Within GGA-PBEsol, FePd4In5 [P4/mmm] is found to have a calculated bandgap energy of 0.00 eV.

Within MGGAC, rhombohedral perovskite LaAlO3 (biaxial ε∥ = -1%, (10-10) plane) is found to have a calculated bandgap energy of 4.37 eV. Experiment gives unstrained LaAlO3 (perovskite, R-3c) a band gap of 5.6 eV.

Within HISS, Sr2ZrAu3Sb4 [P-4m2] (on the lattice of Sr2ZrPd3Sb4) is found to have a calculated bandgap energy of 0.00 eV.

Within GW (G₀W₀@HSE06), Li2BaSiO4 [I-42m] (biaxial ε∥ = -1%, (100) plane) is found to have a calculated bandgap energy of 7.50 eV.

Within HSE, Zn4Si3GeO12 [P-1] (at 10 GPa) is found to have a calculated bandgap energy of 5.76 eV.

Within r2SCAN+SOC, Zr2CoNi3Ge3 [Amm2] (biaxial ε∥ = -1%, (001) plane) is found to have a calculated bandgap energy of 0.00 eV.

C4H12Al2B12Cl12 [P21/c] was studied in rVV10, where its calculated bandgap energy equals 3.16 eV.

H4PbNCl3 [R3] was studied in LDA, where its calculated bandgap energy equals 2.44 eV.

Cs6AgAuSe2 [P-6m2] was studied in TM, where its calculated bandgap energy equals 1.49 eV.

Within rMGGAC, CuF2 [Cmce] (remark: not the ground state) is found to have a calculated bandgap energy of 1.69 eV.

paraelectric thiourea (CH4N2S) was studied in DD-RSH-CAM, where its calculated bandgap energy equals 6.30 eV.

Within DD-RSH-CAM, Na2SnCl4 [Cmmm] is found to have a calculated bandgap energy of 4.99 eV.

defect chalcopyrite CdAl2Se4 (biaxial ε∥ = +0.8%, (001) plane) was studied in HSE06@PBE, where its calculated bandgap energy equals 2.91 eV. As measured, CdAl2Se4 (I-4) has an optical gap of 2.95 eV (assuming a direct transition, at room temperature, by optical transmittance and reflectance, on a single crystal).

GaAl4PSb4 [R3m] was studied in HSE, where its calculated bandgap energy equals 0.79 eV.

NbMoO5 [Pmma] (on the lattice of IrMoO5) was studied in HSE, where its calculated bandgap energy equals 0.00 eV.

Ti4GeC2P [P-6m2] (ε = +1% along [11-20], all other strain components zero) was studied in GGA-PBEsol, where its calculated bandgap energy equals 0.00 eV.

Within HSE06+D3, C16H10HgN4S4 [C2] is found to have a calculated bandgap energy of 3.61 eV.

RbRuSe2 [C2/c] (at 1.5 GPa) was studied in HSE, where its calculated bandgap energy equals 0.00 eV.

theta-Al2O3 (uniaxial strain ε = +1.2% along [100]) was studied in WC, where its calculated bandgap energy equals 4.60 eV. Measurements on unstrained Al2O3 (θ, C2/m) find a band gap of 7.4 eV.

HfZr3P4 [P-3m1] (P-3m1 site ordering, fraction of unlike pairs = 20%) was studied in GGA-PBEsol, where its calculated bandgap energy equals 0.00 eV.

TiFeSi2 [Fm-3m] (in the MnFeSi2 lattice) was studied in HSE, where its calculated bandgap energy equals 0.00 eV.

Sr6N2BiAs [Fm-3m] was studied in mBJ, where its calculated bandgap energy equals 1.01 eV.

Within HSE, Ti4Te3SeH4I4 [R3m] (in the Hf4Te3SeH4I4 lattice) is found to have a calculated bandgap energy of 1.43 eV.

NiGe2 [C2/m] (-1.5% uniaxial strain along [100]) was studied in PBEsol+DMFT, where its calculated bandgap energy equals 0.00 eV.

PbSn2Se2Te [Cmc21] was studied in HSE, where its calculated bandgap energy equals 0.55 eV.

Within HSE, Cd4ZnS5 [R3m] is found to have a calculated bandgap energy of 2.22 eV.

W2SSe2Te [P3m1] (+1.6% (0001) biaxial strain, out-of-plane dimension fixed) was studied in evGW0@r2SCAN, where its calculated bandgap energy equals 0.89 eV.

Within rev-vdW-DF2+SOC, FeCoSi [P63/mmc] is found to have a calculated bandgap energy of 0.00 eV.

Cs2CaZn2S4 [C2/m] (uniaxial strain ε = +1% along [010]) was studied in DSH+SOC, where its calculated bandgap energy equals 4.49 eV.

Within GGA-PBEsol, VMo2Se2Te4 [P3m1] (in the HfMo2Se2Te4 lattice) is found to have a calculated bandgap energy of 0.00 eV.

MgAl2PbO6 [P-3m1] was studied in B3PW91, where its calculated bandgap energy equals 0.35 eV.

Bi5As4Se [Immm] (in the Bi5As4Te lattice) was studied in r²SCAN, where its calculated bandgap energy equals 0.00 eV.